Calculated properties

Compound & Symmetry & System & Theory & Result & observed \\
\hline
VAg₃S₂Se₂ & #35 & on the lattice of Na3VS2Se2 & RS-DDH & theoretical energy band gap 2.5 eV & - \\
TiIrSi & P-62m & - & SCAN+rVV10 & formation energy per atom -1.1 eV/atom & - \\
PbSr₂S₃ & #164 & - & WC & formation energy per atom -1.7 eV/atom & - \\
antiperovskite AuK₃O & - & - & r2SCAN meta-GGA & formation energy per atom -0.8 eV/atom & - \\
NbTaSc₂O₈ & #5 & - & r2SCAN meta-GGA & static εr 27 & - \\
SnPb₂S₃ & #71 & +1.5% biaxial strain in the (010) plane & HSE06 hybrid DFT & theoretical energy band gap 0.5 eV & - \\
AuCd-type PtMo & - & - & DFT (PBEsol) & lattice constant a 4.454 Å; lattice constant b 2.718 Å; unit-cell parameter c 4.914 Å; density 16.25 g/cc; average distance from each atom to its closest neighbor 2.718 Å & a = 4.475, b = 2.729, c = 4.914 Å (on the paper's own axes); PtMo (phase not stated): density 15.7 g/cm³ (approximate) \\
Ir₃LuB₂ & #191 & - & BLYP & density of states within about 0.2 eV of the Fermi energy 0.313 states/eV per atom & - \\
Ca₂Sb & #129 & on the lattice of Y2Sb & optB88-vdW & density of states within about 0.2 eV of the Fermi energy 1.142 states/eV per atom & - \\
In₄NAs₂P & #156 & - & DFT (PBEsol) & compression modulus 66 GPa & - \\
AgNa₃Cl₃Br & #221 & - & DFT (PBEsol) & static εr 10 & - \\
InAl4Sb5 & I-4 & - & PET-OMAD-S (machine-learned potential) & Hill-averaged shear modulus GH 26.98 GPa; Hill Young's modulus EH 68.39 GPa; elastic stiffness c11 79.37 GPa; elastic stiffness c12 31.37 GPa; elastic stiffness c13 36.81 GPa; elastic stiffness c33 72.64 GPa & - \\